Calculations on rhombohedral Hf2Zr3O10 (space group R-3m, rhombohedral) (at p = 10 GPa) with PBE yield a volume of 10.6 Å³ per atom. Calculations on monoclinic Sc2GaN3 (space group Pm, monoclinic) with PET-MAD-S 1.6 (machine-learned potential) yield a volume of 13.4 Å³ per atom. With PBE, we obtain for tetragonal Cs2PbSnI6 (space group P4/mmm, tetragonal) a volume of 51.4 Å³ per atom. With PBE, we obtain for NiSi2 (space group Fm-3m) a volume of 13.4 Å³ per atom. Measurements on it find a volume of 13.17 Å³/atom (diffraction). With r2SCAN+rVV10, we obtain for Cu3Au-type TiZn3 a volume of 14.5 Å³ per atom. Experiment gives it a volume of 15.20 Å³/atom (diffraction). With MACE-MPA-0+D3(BJ) (machine-learned potential), we obtain for monoclinic BaSrHfZrO6 (space group P2/m, monoclinic) (at p = 2 GPa) a volume of 14.3 Å³ per atom. With PBEsol, we obtain for TaNbSb2 (space group C2) a volume of 20.9 Å³ per atom. With PET-OMat-S (machine-learned potential), we obtain for monoclinic Y2ScInN4 (space group P2/m, monoclinic) (-0.8% (001) biaxial strain) a volume of 13.3 Å³ per atom. With GFN1-xTB (tight binding), we obtain for Ti8C5 (space group R-3m) (-1.5% biaxial strain in the (0001) plane) a volume of 11.6 Å³ per atom. With SevenNet-l3i5 (machine-learned potential), we obtain for orthorhombic LiTaO3 (space group Cmcm, orthorhombic) a volume of 14.7 Å³ per atom. When LiTaO3 (R3c) is measured, the volume is 10.57 Å³/atom (293 K, diffraction). With BLYP, we obtain for orthorhombic TaVSiGe (space group Pmm2, orthorhombic) a volume of 16.2 Å³ per atom. With r²SCAN, we obtain for tetragonal IrRh (space group P4/mmm, tetragonal) a volume of 14.0 Å³ per atom. Calculations on hexagonal PdIrSi (space group P-62m, hexagonal) with PET-OMat-S (machine-learned potential) yield a volume of 14.5 Å³ per atom. With PBEsol, we obtain for trigonal NbMoCN (space group P3m1, trigonal) (uniaxially strained by +1% along [1-100]) a volume of 10.5 Å³ per atom. Calculations on Sb2SeTe2 (space group R3m) (-0.5% uniaxial strain along [1-100]) with PBE+D3(BJ) yield a volume of 29.5 Å³ per atom. Measurements on unstrained Sb2SeTe2 (R-3m) find a volume of 30.32 Å³/atom (302 K, diffraction). Calculations on Ga5AlP6 (space group Cm) (-2% uniaxial strain along [010]) with PET-MAD-S 1.6 (machine-learned potential) yield a volume of 20.1 Å³ per atom. With PBE, we obtain for rutile-type ZrO2 a volume of 13.1 Å³ per atom. Measurements on ZrO2 (P21/c) find a volume of 11.70 Å³/atom (diffraction). Calculations on orthorhombic Re3B (space group Cmcm, orthorhombic) (-1.5% (001) biaxial strain) with PBEsol yield a volume of 12.1 Å³ per atom. In experiments on unstrained Re3B (Cmcm), the volume is 12.21 Å³/atom (diffraction). Calculations on orthorhombic Ca2ScNbO6 (space group Pmm2, orthorhombic) with SevenNet-0 (machine-learned potential) yield a volume of 14.0 Å³ per atom. With PET-OMat-S (machine-learned potential), we obtain for trigonal Ta2NbC3 (space group P-3m1, trigonal) a volume of 11.3 Å³ per atom. With PBE+D3(BJ), we obtain for monoclinic InSb3Se3Te3 (space group Cm, monoclinic) a volume of 29.2 Å³ per atom. With PBEsol, we obtain for tetragonal CsRbPb2Cl6 (space group P4/mmm, tetragonal) a volume of 35.4 Å³ per atom. With PBE, we obtain for orthorhombic MoCr3O8 (space group Cmmm, orthorhombic) (at p = 1.5 GPa) a volume of 10.2 Å³ per atom. Calculations on orthorhombic MoAg (space group Cmmm, orthorhombic) (uniaxially strained by +1.2% along [100]) with MACE-MPA-0 (machine-learned potential) yield a volume of 16.5 Å³ per atom.